Calculated properties

At the HSE06 hybrid DFT level, Cd2HfO4 in C2/m (+0.75% biaxial strain in the (001) plane) shows a calculated band gap of 3.1 eV.
At the GGA-PBEsol level, ZrTi2SiO8 in Cmmm shows a calculated band gap of 1.8 eV.
At the HSE06@PBE level, Ca1 O6 Sr2 W1 in I4/m shows a calculated band gap of 4.9 eV. In the lab, Ca1 O6 Sr2 W1 (double perovskite, P21/c) shows a band gap of 3.51 eV (powder, optical gap quoted from earlier work).
According to HISS+SOC, Mg1 S3 Zn2 in Cmc2<sub>1</sub> has a calculated band gap of 4.2 eV.
According to mBJ, S1 Se1 Zn2 in R3m has a calculated band gap of 3.0 eV.
According to TASK, BeCd3Se2Te2 in Cmm2 has a calculated band gap of 2.2 eV.
At the HSE06 hybrid DFT level, chalcopyrite ZnSiP<sub>2</sub> (ε<sub>biax</sub> = +1.5% in the (001) plane) shows a calculated band gap of 1.8 eV. In the lab, unstrained ZnSiP2 (chalcopyrite, I-42d) shows a band gap of 2.07 eV.
According to DD-r2SCANH, Al1 Li1 Se2 in I4/mcm has a calculated band gap of 3.9 eV. Measurements on Al1 Li1 Se2 (Pna21) find a band gap of 3.6 eV (powder, optical band gap).